Experimentally, ZnTe (F-43m) has a volume of 28.08 Å³/atom (diffraction). According to PBE+D3(BJ), zinc-blende ZnTe has an average volume per atom of 28 Å³ per atom. At the LDA level, tetragonal intermetallic YTiSn [P4/nmm, #129] shows an average volume per atom of 22 Å³ per atom.